formula, space group, system, functional, cell volume per atom [Å³/atom], experimental value
rock-salt HfN, Fm-3m, -, MS2, 11.4, volume = 11.53 Å³/atom (diffraction)
CoCdSb2S2, Pm, -3% biaxial strain in the (001) plane, PET-OMat-S (machine-learned potential), 20.4, -
Ba3Al3SiGe2, R32, -, DFT-PBE, 28.4, -
GeSi3O8, C2, at 9 GPa, SevenNet-l3i5 (machine-learned potential), 11.6, -
Gd2AuSb4, P-4m2, -, DFT-PBEsol, 25.9, -
cubic perovskite LaAlO3, -, +1% biaxial strain in the (001) plane, DFT-PBEsol, 10.8, unstrained LaAlO3 (Pm-3m): volume = 11.11 Å³/atom (diffraction)
ordered MgSn0.75Si0.25P2, P3m1, -, PET-OMat-S (machine-learned potential), 24.7, -
SnSiO4, P2, +2.4% biaxial strain in the (010) plane, MACE-MPA-0 (machine-learned potential), 15.2, -
TaNbHfN3, Amm2, -, DFT-PBEsol, 10.9, -
K2SnO3, Pnma, +3% biaxial strain in the (100) plane, DFT-PBEsol, 18.2, unstrained K2SnO3 (Pnma): volume = 17.66 Å³/atom (diffraction)
VNbO4, Cmmm, -, DFT-PBE, 11.2, -
Eu2Cd6Al3, R-3c, -, PBE+U, 24.1, -
ordered Ta0.25Nb0.75As0.25P0.75, Pmm2, +1.5% uniaxial strain along [100], DFT-PBEsol, 16.0, -
alpha-Ga2O3, R-3c, -, SevenNet-l3i5 (machine-learned potential), 10.1, "Ga2O3 (C2/m): volume = 10.44 Å³/atom (273 K, diffraction)"
La2MnCoSi2, P-4m2, +2% biaxial strain in the (001) plane, DFT-PBE, 20.6, -
Bi2Sc4SeTe8, Cm, -, PBE+D3(BJ), 29.9, -
NbVO5, Cm, at 16 GPa, DFT-PBEsol, 11.8, -
MoRu9, P-6m2, -1.5% biaxial strain in the (0001) plane, PET-OMat-S (machine-learned potential), 13.7, -
ordered Ge0.125Si0.875, Amm2, at 3 GPa, DFT (LDA), 19.2, -
Pb3SeO6, Cmcm, at 3 GPa, rVV10, 18.0, -
ordered Sn0.5Ge0.5Te, R-3m, -, DFT-PBEsol, 28.3, -
Hf2CAs, R-3m, -, PET-OMAD-S (machine-learned potential), 15.5, -
MnCoPd3Ni3, P-4m2, -3% biaxial strain in the (001) plane, DFT-r2SCAN, 12.5, -
BiNiO3, R3c, +0.5% biaxial strain in the (0001) plane, PET-OMAD-S (machine-learned potential), 11.2, -